{"compound": "SnGe3P4", "space_group": "C2/m", "method": "r2SCAN+D3(BJ)", "mean atomic volume [Å^3/atom]": 22.8}
{"compound": "C10H15N3O8", "space_group": "P1", "method": "rVV10", "remark": "doubtful", "electron band mass [m₀]": 4.37}
{"compound": "trigonal silver indium disulfide", "space_group": "P3m1, no. 156", "method": "PET-OMAD-S (machine-learned potential)", "remark": "without LO-TO splitting", "top zone-centre optical mode [cm-1]": 331}
{"compound": "tetragonal uranium diantimonide", "space_group": "P4/nmm, no. 129", "method": "LDA", "mean atomic volume [Å^3/atom]": 25.1, "lab value": "volume = 26.59 Å³/atom (diffraction)"}
{"compound": "monoclinic Sn₂AuNi", "space_group": "P2₁/m, no. 11", "method": "PBEsol", "⟨dNN⟩ (Au site, 9-fold coordination) [Å]": 2.892}
{"compound": "trigonal calcium disulphide", "space_group": "P3̄m1, no. 164", "method": "rev-vdW-DF2", "calculated electronic band gap [eV]": 0.00}
{"compound": "orthorhombic Hf₂PbBaO₆", "space_group": "Pmm2, no. 25", "system": "[001]–[010] shear strain: +2.25%", "method": "r²SCAN", "total energy per atom referenced to zero strain [meV atom⁻¹]": 1.749, "shear stress τ [GPa]": 1.746}
{"compound": "rhombohedral barium hexafluoroiridate(IV)", "space_group": "R3̄m, no. 166", "system": "uniaxial [112̄0] strain of -3%", "method": "r²SCAN", "density of states within about 0.2 eV of the Fermi energy [states/eV per atom]": 0.691, "DOS spin polarization near EF [%]": -99.97, "maximum atom-resolved spin moment [μB]": 0.722, "uniaxial normal stress (compression negative) [GPa]": -1.738}
{"compound": "trigonal MgCdSe₂", "space_group": "P3m1, no. 156", "system": "[112̄0]–[11̄00] shear strain: +2.4%", "method": "HSE06@PBE", "calculated electronic band gap [eV]": 2.04}
{"compound": "trigonal NiSn₂F₆", "space_group": "P3̄, no. 147", "system": "nonmagnetic calculation", "method": "BEEF-vdW", "remark": "doubtful: it includes the strain energy of another functional's geometry", "energy with respect to the ferromagnetically initialized state [meV per Ni atom]": 1277}
{"compound": "tetragonal elemental rubidium", "space_group": "I4/mmm, no. 139", "method": "PBEsol", "mass per unit volume [g/cm3]": 1.650, "mean nearest-neighbor separation [Å]": 4.818, "length of lattice vector a [Å]": 5.636, "unit-cell edge length c [Å]": 5.416, "minimum nearest-neighbour distance for Rb [Å]": 4.818, "lab value": "Rb (cubic, Im-3m): density = 1.53 g/cm³"}
{"compound": "tetragonal ZrSrN₂", "space_group": "I4̄2d, no. 122", "system": "at 4.5 GPa", "method": "PBEsol", "hole effective mass mh* harmonically averaged over directions [m₀]": 0.969}